Computed values

crystal  symmetry  case  method  remark  calculated band gap [eV]  expt.
ordered Sc0.5Al0.5N  P3m1  biaxial ε∥ = +2%, (11-20) plane  RS-DDH  -  4.38  -
aluminum nitride  -  -  GGA-PBEsol  -  4.11  band gap = 6.2 eV (wurtzite, 300 K, direct)
MgHg3SSe2Te  Cm  +2.4% biaxial strain in the (100) plane, other dimensions held  PBEsol+D3(BJ)  doubtful: the gap is so narrow that the bands may be crossed or inverted  0.04  -
Y2ScZrP4  P2/m  -  HSE  -  0.00  -
InTe  R-3m  -2.4% biaxial strain in the (0001) plane, other dimensions held  DFT-LDA  -  0.30  unstrained InTe (I4/mcm): band gap = 0.22 eV (polycrystal, optical absorption)
Hf3RuZn2  P4/mmm  -  LAK  doubtful: the cell isn't fully relaxed  0.00  -
K2ZnSe2  Ibam  -  GGA-PBEsol  -  2.19  band gap = 3.4 eV (powder, diffuse reflectance)
WTiSi3C5  P3m1  -2.4% [11-20] uniaxial strain, lateral dimensions fixed  HSE  -  0.00  -
Cs2MgSnCl6  Fm-3m  -  r²SCAN  -  3.46  -
Ag2NaInI4  P2/m  at the lattice parameters of K2NaInI4  HSE  -  2.67  -
K2MgC2O6  R-3m  -  r²SCAN  -  4.79  -
InSnSb  P3m1  +1.5% strain applied along the [0001] axis  HSEsol+SOC  -  0.00  -